Calculated properties

LaBa2SbO6 (Fm-3m) / DFT-PBEsol / ρ_calc: 6.532 g/cm³ / ⟨dNN⟩: 2.239 Å / a-axis lattice constant: 8.626 Å / average distance from the La site to its 6 nearest neighbors: 2.319 Å
NaCl-type cadmium(II) selenide / PET-OMAD-S (machine-learned potential) / shear modulus (VRH average): 30.33 GPa / Hill Young's modulus EH: 78.91 GPa / c11: 123.9 GPa / c12: 37.19 GPa / c44: 23.80 GPa / νH: 0.301; vs expt.: CdSe (P63mc): shear modulus 15.3 GPa, Young's modulus 42 GPa, Poisson's ratio 0.38 (polycrystal, 295 K, from pulse-echo speeds of sound)
PtSrBaCl (P2_1/m) / DFT-PBEsol / bulk modulus K: 35 GPa
Zn2BeHgS2Se2 (P2), +3% shear deformation between [001] and [010] / PET-MAD-S 1.6 (machine-learned potential) (remark: without LO-TO splitting) / top zone-centre optical mode: 488 1/cm
YSc2AlN4 (Cmmm), +1.2% biaxial strain in the (010) plane / hybrid DFT (HSE06) / calculated lowest direct bandgap: 1.264 eV
Rh2In3 (P-3m1), -0.8% uniaxial strain along [0001] / DFT (LDA) / DOS near EF (about ±0.2 eV): 0.633 states/eV per atom / ΔE vs. the undeformed cell: 0.788 meV atom⁻¹ / uniaxial tensile stress (negative in compression): -1.780 GPa
ScBiSb2S6 (R3m) / SevenNet-l3i5+D3(BJ) (machine-learned potential) (remark: without LO-TO splitting) / top zone-centre optical mode: 320 1/cm
Zn2BeMgS4 (R3m) / DFT-PBEsol / bulk modulus K: 75 GPa
In2B4As3N3 (P3m1) / DFT (r2SCAN) / DOS near EF (about ±0.4 eV): 0.132 states/eV per atom
CdPb4S3Se2 (I4mm), +1.5% isotropic strain within the (110) plane / WC / calculated lowest direct bandgap: 0.562 eV
Y2Cu2GeSn (P3m1) / DFT-PBEsol (remark: doubtful) / Drude plasma energy ħω_p averaged over directions: 2.088 eV / Drude plasma energy ħω_p along the c axis: 1.303 eV / ρλ along the c-axis: 122.6 10⁻¹⁶ Ω m²
AuHf (P4/nmm) / HISS / calculated bandgap: 0.00 eV
InAu2 (Cmcm) / DFT (r2SCAN) (remark: doubtful: it relaxed to a cell whose proportions differ from the given one's by over 8%) / mean atomic volume: 20.6 A^3/atom
AlAg5 (P4/mmm) / EAM (force field) (remark: without LO-TO splitting) / top zone-centre optical mode: 243 1/cm
Mo3PdSe8 (R-3) / DFT (LDA) / magnetization M: 0.26 Bohr magnetons per atom
IrDySi3 (I4mm) / DFT-PBEsol / magnetization M: 0.92 Bohr magnetons per atom